Simulation summary

Task: estimate the PBE result for MnGa2S4 in I-4 (spins alternating (101) planes).
Answer: largest local magnetic moment (spin contribution) 4.229 μ_B

Task: estimate the PBEsol result for MnCr2O4 in I41md (+3% biaxial strain in the (100) plane).
Answer: largest local magnetic moment (spin contribution) 4.236 μ_B and direction-averaged in-plane stress σ_ip (positive for tension) 7.821 GPa

Q: What does LAK give for NaFeO2 in C2/m (+1.5% biaxial strain in the (001) plane)?
A: The largest local magnetic moment (spin contribution) is 4.128 μ_B.
When unstrained NaFeO2 (β, Pna21) is measured, the ordered moment is 4.2 μB (for Fe, 290 K).

Task: estimate the HSE06 result for CuCr2S2Te2 in Cm.
Answer: largest local magnetic moment (spin contribution) 3.219 μ_B

Task: estimate the PBE result for Ni22InB6 in F-43m.
Answer: largest local magnetic moment (spin contribution) 0.330 μ_B

Task: estimate the LDA+U result for Na4FeO3 in Cc (+2% uniaxial strain along [001]).
Answer: largest local magnetic moment (spin contribution) 3.681 μ_B

Q: What does PBE+U give for Na2CoNiF6 in C2?
A: The largest local magnetic moment (spin contribution) is 2.810 μ_B.

Task: estimate the PBE+U result for EuRu6Ga3Ge in P-6m2.
Answer: largest local magnetic moment (spin contribution) 6.630 μ_B

Q: What does PBE+U give for K2Ni3Se4O12 in C2/m?
A: The largest local magnetic moment (spin contribution) is 1.800 μ_B.

Q: What does PBE give for CaCrCl5 in C2/c (spins alternating (001) planes)?
A: The largest local magnetic moment (spin contribution) is 3.043 μ_B.

Task: estimate the PBE+U result for MgEu4Ni in F-43m.
Answer: largest local magnetic moment (spin contribution) 6.850 μ_B

Q: What does r2SCAN give for BaScNiF7 in C2/c?
A: The largest local magnetic moment (spin contribution) is 1.770 μ_B.

Task: estimate the rSCAN result for MnCoF2Cl2 in Cmmm.
Answer: largest local magnetic moment (spin contribution) 4.502 μ_B

Task: estimate the r2SCAN result for Na5FeO4 in Pmmn.
Answer: largest local magnetic moment (spin contribution) 3.960 μ_B

Task: estimate the PBE result for Ca2TiVO6 in P4/mmm (at 6 GPa) (remark: doubtful).
Answer: largest local magnetic moment (spin contribution) 0.347 μ_B

Q: What does PBE+U give for olivine-type LiMnAsO4?
A: The largest local magnetic moment (spin contribution) is 4.640 μ_B.

Task: estimate the PBEsol result for Ni4TiGeO8 in F-43m (+1.5% biaxial strain in the (111) plane).
Answer: largest local magnetic moment (spin contribution) 1.521 μ_B, E_strained − E_unstrained 3.912 meV atom⁻¹ and direction-averaged in-plane stress σ_ip (positive for tension) 4.259 GPa

Task: estimate the PBE+U result for RbCr3NbO9 in Pmn21.
Answer: largest local magnetic moment (spin contribution) 2.440 μ_B

Task: estimate the LDA result for a sheet of MgMnBr4.
Answer: largest local magnetic moment (spin contribution) 4.297 μ_B

Task: estimate the PBE result for Co3Sn2S2 in R-3m (-0.5% biaxial strain in the (0001) plane).
Answer: largest local magnetic moment (spin contribution) 0.355 μ_B, E_strained − E_unstrained 0.566 meV atom⁻¹ and direction-averaged in-plane stress σ_ip (positive for tension) -1.030 GPa
Experiment gives Co3Sn2S2 (R-3m) an ordered moment of 0.28 μB (for Co, roughly, at 8 K, by neutron diffraction, on co-aligned single crystals).

Task: estimate the LAK result for CdMnO2 in R-3m (+2.25% biaxial strain in the (0001) plane) (remark: not the ground state).
Answer: largest local magnetic moment (spin contribution) 4.523 μ_B

Task: estimate the LDA result for CdMn2SnO6 in P-3m1.
Answer: largest local magnetic moment (spin contribution) 3.701 μ_B

Q: What does r2SCAN give for Li2MnCu2O4 in Cmcm?
A: The largest local magnetic moment (spin contribution) is 3.700 μ_B.

Task: estimate the HSE06 result for Cs4Cr2S5 in Cm.
Answer: largest local magnetic moment (spin contribution) 2.650 μ_B